Computed values

crystal & space group & system & theory & remark & result & observed \\
\hline
In5PAs4(1 0 0) surface & #44 & film 8.6 angstroms in thickness & WC & - & computed VBM–CBM gap 1.03 eV & - \\
Ti4CoCu3 & #107 & - & PET-OMat-S (machine-learned potential) & - & VRH shear modulus G 58.48 GPa; Young's modulus (Voigt–Reuss–Hill average) 153.0 GPa; single-crystal elastic constant C11 230.6 GPa; single-crystal elastic constant C12 68.10 GPa; single-crystal elastic constant C13 105.2 GPa; single-crystal elastic constant C33 179.3 GPa & - \\
UCuSb2(1 0 0) surface & #129 & film 4.3 angstroms in thickness & optB86b-vdW+SOC & doubtful & vacuum work function 4.62 eV & - \\
Pd2Te & #139 & - & HSE06 & doubtful: it includes the strain energy of another functional's geometry & heat of formation -0.43 eV atom⁻¹ & - \\
MoSi2-type Ti2Pd & #139 & substitutional Si impurity at the Ti site (Si_Ti), 1 of 18 replaced & PBEsol & - & density of states within about 0.4 eV of the Fermi energy 0.792 states/eV per atom & - \\
Al5AsSb4(1 0 0) surface & #44 & film 8.6 angstroms in thickness & r²SCAN & - & CBM depth below vacuum 4.08 eV & - \\
Zn6Se4TeS & #21 & - & Stillinger-Weber (force field) & - & cell volume per atom 23.3 Å^3/atom & - \\
V2AlC MAX phase & - & substitutional Bi impurity at the vanadium site (Bi_V), 1 of 16 replaced & r²SCAN & - & lattice constant a 2.910 Å; lattice constant c 13.54 Å; average bond length at the dopant site (3 nearest neighbors) 2.552 Å; volumetric strain based on volume per atom 5.123 % & - \\
YAu3 & Pmmn & - & WC & - & density of states within about 0.4 eV of the Fermi energy 0.360 states/eV per atom & - \\
In3Al3P2Sb4 & #1 & neutral P-on-Al antisite defect (P_Al) (site 1 of 3), 24 atoms/cell & WC & - & computed energy separation between the highest filled and lowest empty states 0.019 eV & - \\
Sn4Ge9Si3 & P1 & neutral Ge vacancy (site 3 of 9), 32-atom cell, from the pure elements & MACE-MPA-0 (machine-learned potential) & - & ΔEf 1.06 eV & - \\
SiO2 & C2/c & V substituting for Si (site 1 of 2), 16.7% V & DD-r²SCANH & - & computed width of the largest electronic gap close to EF 6.750 eV; computed energy separation between the highest filled and lowest empty states 6.750 eV; total spin moment per cell 1 μB; maximum local spin moment 0.950 μB & undoped SiO2 (phase not stated): band gap = 8.95 eV \\
Al2V2O7(0 0 1) surface & #15 & film 9.7 angstroms in thickness & HISS & - & maximum local spin moment 0.863 μB & - \\
Hf3Ru2Ir & P4/mmm & (110) surface, 9.2 Å film & HSE06 & doubtful & vacuum work function 4.41 eV & - \\
BaCa & #166 & neutral Kr at an interstitial site (Kr_i), 32 atoms/cell & PBEsol & - & density of states within about 0.4 eV of the Fermi energy 1.436 states/eV per atom & - \\
CaZrO3(10-11) surface & #148 & film 9.2 angstroms in thickness & HSE06 & - & computed VBM–CBM gap 4.97 eV & - \\
NbCrN & #129 & - & mBEEF & - & density of states within about 0.2 eV of the Fermi energy 0.380 states/eV per atom & - \\
Au2CuSn4 & #12 & - & HSE06 & - & computed VBM–CBM gap 0.00 eV & - \\
Ta2NbWSi8 & #10 & substitutional vanadium impurity at the Ta site (site 2 of 2), 1 of 8 replaced & PBEsol & - & density of states within about 0.4 eV of the Fermi energy 0.253 states/eV per atom & - \\
KAcSeTe(11-20) surface & #160 & film 9.3 angstroms in thickness & HSE06 & - & IP 4.87 eV & - \\
Zr2Ga & P63/mmc & - & r²SCAN+rVV10 & - & cell volume per atom 19.8 Å^3/atom & Zr2Ga (I4/mcm): volume = 20.39 Å³/atom (diffraction) \\
LaPt2B & P3212 & - & HSE06 & - & density of states within about 0.4 eV of the Fermi energy 0.228 states/eV per atom & - \\
ZnSnSb2 & I-42d & Cr substituting for Sn, 1 in 8 & HSE06 & doubtful: it includes the strain energy of another functional's geometry & energy of substitution 1.55 eV & - \\
Nb3Au & P4/mmm & (110) surface, 9.5 Å film & v2-sregTM & - & vacuum work function 4.50 eV & - \\
Ag3Cu7(1 0 1) surface & #123 & film 11.2 angstroms in thickness & HSE06 & - & vacuum work function 4.17 eV & - \\
2H-YCuO2 & P63/mmc & (11-20) surface, 7.0 Å film & HSE06 & - & computed lowest direct band-gap energy E_dir 3.441 eV & - \\
h-YInO3 & - & substitutional W impurity at the Y site (W_Y) (site 2 of 2), 1 of 6 replaced & PBEsol & - & lattice constant a 6.180 Å; lattice constant c 12.47 Å; average bond length at the dopant site (7 nearest neighbors) 2.231 Å; volumetric strain based on volume per atom -0.879 % & - \\
stannite-type Cu2HgGeS4 & - & substitutional Mo impurity at the Hg site (Mo_Hg), 1 of 4 replaced & PBEsol & doubtful: the moment doesn't fit the electron count, so bands are partly filled on this k-mesh & total spin moment per cell 1.756 μB; maximum local spin moment 0.729 μB & - \\
Nb14PtSn & #65 & neutral Sn-on-Nb antisite defect (Sn_Nb) (site 5 of 6), 32 atoms/cell & HSEsol & - & density of states within about 0.4 eV of the Fermi energy 0.728 states/eV per atom & - \\
La2WN4(0 1 0) surface & #70 & film 8.0 angstroms in thickness & HSE06 & - & CBM depth below vacuum 2.99 eV & - \\
Co2CuAl3 & #123 & substitutional Cd impurity at the Cu site (Cd_Cu), 1 of 4 replaced & SCAN+rVV10 & - & density of states within about 0.4 eV of the Fermi energy 0.415 states/eV per atom & - \\
In3NSb2 & #119 & - & PBEsol & - & density of states within about 0.2 eV of the Fermi energy 0.345 states/eV per atom & - \\